With LDA (VWN), we obtain for Al₃Pt₄Ti in #123 an electronic DOS in a window of about ±0.2 eV centered on the Fermi energy of 0.472 states/eV per atom.
With PET-OMat-S (machine-learned potential), we obtain for PbLu₃C in #221 (on the lattice of Lu3SnC) a bulk modulus B of 92 GPa.
With r2SCAN+D3(BJ), we obtain for arsenic trisulfide in #2 (-1% biaxial strain in the (001) plane) (remark: doubtful) a me* of 0.86 m0.
With r2SCAN+D3(BJ), we obtain for C₇H₇NO₂S₄ in #14 (at 2 GPa) (remark: doubtful) a me* of 3.27 m0.
Experimentally, C12H14Ru (P212121) at ambient pressure has a volume of 8.68 Å³/atom (100 K, diffraction). With r2SCAN+D3(BJ), we obtain for C₁₂H₁₄Ru in #19 (at 4.5 GPa) an average volume per atom of 7.0 Å³ per atom.
Calculations on carbon ditelluride in #60 (-1.2% biaxial strain in the (001) plane) with r2SCAN+D3(BJ) yield a calculated minimum direct energy gap of 0.939 eV.
Calculations on Zn3Pb2S4Se in I-4m2 with HSE yield a calculated minimum direct energy gap of 1.551 eV.
Calculations on GaLaN₂ in #152 with HSE yield an a-axis length of 5.663 Å, a c-axis lattice parameter of 6.520 Å, a density of 6.510 g/cc, an average nearest-neighbor distance ⟨dNN⟩ of 2.047 Å, a shortest La–X distance (X in the first shell) of 2.480 Å and a maximum first-shell La–neighbour separation r_max of 2.505 Å.